{"compound": "α-elemental iron", "system": "(111) surface, slab thickness = 4.0 Å", "method": "DFT-PBEsol", "work function [eV]": 4.02, "experiment": "work function = 4.81 eV ((111) face)"}
{"compound": "HfSTe", "space_group": "P3m1, No. 156", "system": "nanosheet, 1 ML", "method": "r2SCAN+rVV10+SOC", "work function [eV]": 4.68}